DFT results

## TiCo6Ge6 (titanium cobalt germanide) (P6/mmm), biaxially strained by -1.2% in the (11-20) plane
PBEsol results
cell volume per atom: 12.3 A^3/atom

## cubic Y2O3 (Ia-3)
PET-OMAD-S (machine-learned potential) results
cell volume per atom: 14.6 A^3/atom
lab value: volume = 15.07 Å³/atom (298 K, diffraction)

## InAl2BN4 (P3m1)
PET-MAD-S 1.6 (machine-learned potential) results
cell volume per atom: 10.6 A^3/atom

## niobium dioxide (Fm-3m), under 6 GPa
optB88-vdW results
cell volume per atom: 10.3 A^3/atom
lab value: NbO2 (I41/a) at ambient pressure: volume = 11.72 Å³/atom (diffraction)